DFT results

LaY2AlO6 (space group Cmc21) was studied in DFT-PBEsol, where its atomic volume equals 13.6 Å³/atom.
TiGeSi (space group Fdd2) was studied in PET-OMAD-S (machine-learned potential), where its atomic volume equals 14.6 Å³/atom.
FeCoPtPdNi$_8$ (space group Pm) was studied in EAM (force field), where its atomic volume equals 11.5 Å³/atom.
Bi2Te2Se (space group R-3m) was studied in DFT (LDA), where its atomic volume equals 31.3 Å³/atom.
CdZnP$_2$S$_6$ (space group C2) was studied in SevenNet-0+D3(BJ) (machine-learned potential), where its atomic volume equals 20.4 Å³/atom.
Within DFT-PBEsol, Hf$_2$NiPtGe$_2$ (space group P$\bar{4}$m2) is found to have an atomic volume of 17.6 Å³/atom.
TiGeO$_4$ (space group Cmmm) was studied in PET-OMat-S (machine-learned potential), where its atomic volume equals 10.3 Å³/atom.
As measured, NaF (Fm-3m) has a volume of 12.44 Å³/atom (303 K, diffraction). rock-salt NaF was studied in PET-MAD-S 1.6+D3(BJ) (machine-learned potential), where its atomic volume equals 11.9 Å³/atom.
CoPd (space group Pmmn) was studied in PET-OMat-S (machine-learned potential), where its atomic volume equals 13.3 Å³/atom.
Bi$_2$P$_2$S$_3$ (space group C2/m) was studied in AM05 (remark: doubtful: the cells may differ in a second way, such as a distortion that only some of them made, so their differences needn't come from the stated change), where its atomic volume equals 21.7 Å³/atom.
Sr$_2$ZrTiO$_6$ (space group Fm$\bar{3}$m) was studied in DFT-PBE, where its atomic volume equals 13.3 Å³/atom.
Experiment gives Sn (Fd-3m) a volume of 34.19 Å³/atom (diffraction). Within PET-OMat-S (machine-learned potential), α-Sn is found to have an atomic volume of 36.8 Å³/atom.
CaHfS$_3$ (space group Pnma) was studied in MACE-MPA-0 (machine-learned potential), where its atomic volume equals 21.7 Å³/atom.
Measurements on SiO2 (P42/mnm) find a volume of 7.77 Å³/atom (diffraction). stishovite (SiO$_2$) was studied in DFT-PBEsol, where its atomic volume equals 8.0 Å³/atom.
Within DFT-PBE, Li2CuMo2O8 (space group P-1) is found to have an atomic volume of 11.4 Å³/atom.
LaYO$_2$I$_2$ (space group Imma) was studied in PBE+D3(BJ), where its atomic volume equals 24.7 Å³/atom.
Within DFT-PBEsol, Sc$_4$AlInN$_6$ (space group Cm) is found to have an atomic volume of 11.0 Å³/atom.
ordered In$_{0.5}$Ga$_{0.5}$N (space group P$\bar{4}$m2) was studied in GFN1-xTB (tight binding), where its atomic volume equals 14.8 Å³/atom.
Within DFT-PBEsol, ordered Hg$_{0.5}$Zn$_{0.5}$S (space group P3m1) is found to have an atomic volume of 22.2 Å³/atom.
Within DFT-PBEsol, ThReB4 (space group Cmmm) is found to have an atomic volume of 10.9 Å³/atom.
Experimentally, TaVO5 (Pnma) has a volume of 16.19 Å³/atom (diffraction). TaVO$_5$ (space group P2$_1$/m) was studied in PET-MAD-S 1.6 (machine-learned potential), where its atomic volume equals 12.9 Å³/atom.
Rb$_2$SnF$_6$ (space group P$\bar{3}$m1) was studied in DFT-PBE, where its atomic volume equals 18.2 Å³/atom.
Within DFT-PBEsol, LaO (space group F$\bar{4}$3m) is found to have an atomic volume of 21.9 Å³/atom.
Within PET-MAD-S 1.6 (machine-learned potential), HfTi$_2$ (space group C2/m) is found to have an atomic volume of 19.4 Å³/atom.